Ge2Si in I-4m2, #119, (001) plane strained biaxially by -1% by DFT-r2SCAN => unit-cell parameter a 3.912 Å, lattice constant c 16.86 Å, ρ_calc 4.464 g/cm3, mean nearest-neighbour distance 2.401 Å, shortest center-to-vertex distance in the Ge coordination polyhedron 2.394 Å, distance from germanium to the furthest atom in its first coordination sphere 2.432 Å
CrVO2S2 in Cmmm by DFT-PBE => unit-cell parameter a 6.361 Å, lattice parameter b 8.341 Å, lattice constant c 2.985 Å, ρ_calc 4.175 g/cm3, mean nearest-neighbour distance 2.060 Å
Ga2Ni3Gd2 in Pmma, #51 by PBE+U => unit-cell parameter a 9.030 Å, lattice parameter b 4.052 Å, lattice constant c 6.916 Å
NbRu2 in P6422, at 4.5 GPa by DFT-PBE => unit-cell parameter a 4.822 Å, lattice constant c 6.780 Å, ρ_calc 10.76 g/cm3, mean nearest-neighbour distance 2.644 Å, average Ru-site bond length (10 nearest neighbors) 2.735 Å
alpha-PbO2-type SnO2 by DFT-PBEsol => unit-cell parameter a 4.748 Å, lattice parameter b 5.757 Å, lattice constant c 5.254 Å, ρ_calc 6.971 g/cm3, mean nearest-neighbour distance 2.043 Å, shortest center-to-vertex distance in the O coordination polyhedron 2.043 Å; vs experiment: a = 4.714, b = 5.727, c = 5.214 Å (powder, X-ray diffraction, on the paper's own axes); SnO2 (rutile, P42/mnm): density 6.994 g/cm³
GaAuScY in P-43m, #215, under an applied pressure of 6 GPa by DFT-PBEsol => unit-cell parameter a 6.762 Å, ρ_calc 8.605 g/cm3, mean nearest-neighbour distance 2.891 Å, shortest center-to-vertex distance in the Y coordination polyhedron 2.872 Å, distance from yttrium to the furthest atom in its first coordination sphere 2.984 Å, volume strain ε_V -5.704 %
Sn2LaKO6 in I-42m, #121 by DFT-PBEsol => unit-cell parameter a 5.657 Å, lattice constant c 8.274 Å, ρ_calc 6.413 g/cm3, mean nearest-neighbour distance 2.166 Å
cubic perovskite SnPbO3, initial space group: Pm-3m by DFT-PBE => unit-cell parameter a 4.124 Å, ρ_calc 8.855 g/cm3, mean nearest-neighbour distance 2.233 Å, shortest interatomic distance involving Pb 2.916 Å; vs experiment: SnPbO3 (phase not stated): density 8.1 g/cm³
β-GeTe by DFT-PBE => unit-cell parameter a 6.011 Å, ρ_calc 6.122 g/cm3, mean nearest-neighbour distance 3.006 Å; vs experiment: a = 6.009 Å (NaCl type, high-temperature cubic phase, above about 720 K), density 6.14 g/cm³ (halite)
Sn2AgMg2 in I4_1/amd, #141 by DFT-PBEsol => unit-cell parameter a 4.691 Å, lattice constant c 20.98 Å, ρ_calc 5.668 g/cm3, mean nearest-neighbour distance 2.812 Å, shortest center-to-vertex distance in the Ag coordination polyhedron 2.787 Å, distance from silver to the furthest atom in its first coordination sphere 2.851 Å
MoTe4Br, sheet, +1% uniaxial strain in its plane, at right angles to a shortest lattice vector by DFT-PBEsol => unit-cell parameter a 6.768 Å, lattice parameter b 15.86 Å, mean nearest-neighbour distance 2.748 Å, geometric thickness (center to center of the outermost atoms) 4.496 Å, shortest center-to-vertex distance in the Te coordination polyhedron 2.693 Å, distance from tellurium to the furthest atom in its first coordination sphere 2.933 Å
FeCo in Pm-3m, #221 by DFT-PBEsol => unit-cell parameter a 2.797 Å, ρ_calc 8.706 g/cm3, mean nearest-neighbour distance 2.423 Å; vs experiment: a = 2.86 Å (wairauite), density 8.2 g/cm³ (wairauite)
SnSi3Ge4 in Amm2, #38 by DFT-PBE => unit-cell parameter a 4.068 Å, lattice parameter b 8.152 Å, lattice constant c 11.53 Å, ρ_calc 4.288 g/cm3, mean nearest-neighbour distance 2.457 Å, shortest center-to-vertex distance in the Ge coordination polyhedron 2.409 Å
Ti3NbSi2Ge2 in Pm, #6, (001) plane strained biaxially by +1.5% by DFT-PBE => unit-cell parameter a 4.648 Å, lattice parameter b 3.692 Å, lattice constant c 7.453 Å, ρ_calc 5.687 g/cm3, mean nearest-neighbour distance 2.597 Å, shortest center-to-vertex distance in the Ge coordination polyhedron 2.634 Å
Ni2Mn3Si in Fd-3m, #227 by DFT-PBEsol => unit-cell parameter a 10.51 Å, ρ_calc 7.096 g/cm3, mean nearest-neighbour distance 2.371 Å, shortest center-to-vertex distance in the Si coordination polyhedron 2.296 Å, distance from silicon to the furthest atom in its first coordination sphere 2.296 Å; vs experiment: a = 10.756 Å (polycrystal, powder X-ray diffraction)
Mo3W2TaC6 in P3m1, #156, (0001) plane strained biaxially by +1.5% by DFT-r2SCAN => unit-cell parameter a 2.978 Å, lattice constant c 16.95 Å, ρ_calc 11.59 g/cm3, mean nearest-neighbour distance 2.211 Å, shortest center-to-vertex distance in the Ta coordination polyhedron 2.278 Å, distance from tantalum to the furthest atom in its first coordination sphere 2.280 Å
Ba8Sb4OH2 in I4/mmm, #139 by DFT-PBEsol => unit-cell parameter a 5.175 Å, lattice constant c 37.49 Å, ρ_calc 5.304 g/cm3, mean nearest-neighbour distance 2.915 Å; vs experiment: a = 5.153, c = 37.917 Å (X-ray diffraction)
SnV2GeH2 in Pmm2, #25 by DFT-PBEsol => unit-cell parameter a 3.236 Å, lattice parameter b 3.744 Å, lattice constant c 5.624 Å, ρ_calc 7.195 g/cm3, mean nearest-neighbour distance 2.094 Å
AlLaGe in I4_1md, #109 by DFT-PBE => unit-cell parameter a 4.374 Å, lattice constant c 14.89 Å, ρ_calc 5.562 g/cm3, mean nearest-neighbour distance 2.757 Å, shortest center-to-vertex distance in the Al coordination polyhedron 2.483 Å, distance from aluminum to the furthest atom in its first coordination sphere 2.514 Å; vs experiment: a = 4.339, c = 14.821 Å (tetragonal, ordered alpha-ThSi2 derivative, single crystal, 300 K, powder XRD)
Co4InFeO7 in P63/mmc by PBE+U => unit-cell parameter a 3.350 Å, lattice constant c 32.99 Å
NiCoCaAs2 in I-4m2, #119, (110) plane strained biaxially by +2% by DFT-PBEsol => unit-cell parameter a 3.985 Å, lattice constant c 10.22 Å, ρ_calc 6.301 g/cm3, mean nearest-neighbour distance 2.474 Å, shortest center-to-vertex distance in the Ni coordination polyhedron 2.324 Å, distance from nickel to the furthest atom in its first coordination sphere 2.324 Å
HgZnS2 in P3m1, -1% biaxial strain in the (11-20) plane by DFT-PBEsol => unit-cell parameter a 3.930 Å, lattice constant c 6.513 Å, ρ_calc 6.228 g/cm3, mean nearest-neighbour distance 2.368 Å, shortest center-to-vertex distance in the Zn coordination polyhedron 2.303 Å, distance from zinc to the furthest atom in its first coordination sphere 2.381 Å
TaPb2YO6 in P4/mmm, #123, under an applied pressure of 12 GPa by DFT-PBE => unit-cell parameter a 4.120 Å, lattice constant c 8.228 Å, ρ_calc 9.276 g/cm3, mean nearest-neighbour distance 2.160 Å
V2K6O7 in P2_1/c, #14 by PBE+U => unit-cell parameter a 6.659 Å, lattice parameter b 9.209 Å, lattice constant c 11.44 Å, conventional unit-cell parameter β 123.4 °